Calculated properties

Within DFT-r2SCAN, AuAgPd2In2 in P3m1 (+3% biaxial strain in the (0001) plane, other dimensions held) is found to have a DOS near EF (about ±0.2 eV) of 0.379 states/eV per atom and a mean in-plane stress (negative in compression) of 7.677 GPa.
Within DFT (LDA), rock-salt yttrium monoselenide in #225 (-0.8% strain applied along the [001] axis) is found to have a volume of 22.4 Å³ per atom. Measurements on unstrained YSe (Fm-3m) find a volume of 23.19 Å³/atom (diffraction).
Within DFT-PBEsol, Ru₈Ga in #139 is found to have a DOS near EF (about ±0.2 eV) of 0.807 states/eV per atom, a G_VRH of 158.6 GPa, a VRH-averaged elastic modulus E of 403.8 GPa, an elastic constant C11 of 494.2 GPa, an elastic constant C12 of 193.6 GPa and an elastic constant C13 of 202.3 GPa.
RuCo₂Pt₅Ni₂ in #10 was studied in SevenNet-0 (machine-learned potential), where its lowest optical-branch frequency at the BZ center (negative for an imaginary mode) equals 25.49 cm^-1.
WNb₃S₇Te in #6 (+2.4% equibiaxial strain in (001)) was studied in r2SCAN+rVV10, where its lattice parameter a equals 5.928 Å, its unit-cell parameter b equals 3.425 Å, its c-axis lattice parameter equals 12.50 Å, its density equals 5.328 g/cm3, its average distance from each atom to its closest neighbor equals 2.486 Å and its shortest bond length from W to its first coordination sphere equals 2.408 Å.
Within r2SCAN+D3(BJ), CsB3S5 in P1 is found to have a computed energy band gap of 2.80 eV.
Within EAM (force field), ordered W₀.₅Mo₀.₅Pt in #65 is found to have a volume of 16.2 Å³ per atom.
Within DFT-PBEsol, BaAg₂TiTeS₂Se in #1 is found to have a volume of 25.9 Å³ per atom.
Within DFT-HSE06, tungsten diselenide (WSe₂) in #187 (at a pressure of 1 GPa) is found to have a computed energy band gap of 1.50 eV. When WSe2 (phase not stated) at ambient pressure is measured, the band gap is 1.2 eV (multilayer, approximate).
strontium metatantalate (SrTa₂O₆) in #123 (+1% equibiaxial strain in (001)) was studied in HSE06+BSE, where its power reflection coefficient at 589 nm equals 15.85 % and its n(589 nm) equals 2.323.
Fe8Sn in I4/mmm was studied in DFT-r2SCAN, where its net spin moment equals 2.30 μ_B/atom.
bismuth telluride (Bi₂Te₃) in #43 ((100) in-plane biaxial strain of +2%, no out-of-plane cell relaxation) was studied in DFT-HSE06, where its computed Eg (direct) equals 0.876 eV. When unstrained Bi2Te3 (R-3m) is measured, the smallest direct gap is 0.18 eV.
TiPtAl2 in P4/mmm was studied in MACE-MPA-0 (machine-learned potential), where its elastic constant C44 equals 92.43 GPa, its polycrystalline Poisson's ratio ν (Hill average) equals 0.320, its longitudinal wave velocity of the polycrystalline aggregate equals 5.432 km/s, its speed of sound (shear waves, polycrystal) equals 2.794 km/s and its θD^el equals 375.2 K.
Cs₂K₂HgSb₂ in #166 was studied in DFT-PBEsol, where its lattice parameter a equals 6.105 Å, its c-axis lattice parameter equals 31.59 Å, its density equals 3.850 g/cm3 and its average distance from each atom to its closest neighbor equals 3.276 Å.
Ti₆O in #162 ((112̄0) in-plane biaxial strain of -3.6%, no out-of-plane cell relaxation) was studied in DFT-PBEsol, where its DOS near EF (about ±0.2 eV) equals 0.706 states/eV per atom, its elastic strain energy equals 43.32 meV/atom and its mean in-plane stress (negative in compression) equals -14.09 GPa.
Within DFT-r2SCAN, La₂Zn₅Al₃ in #115 is found to have a volume of 19.9 Å³ per atom.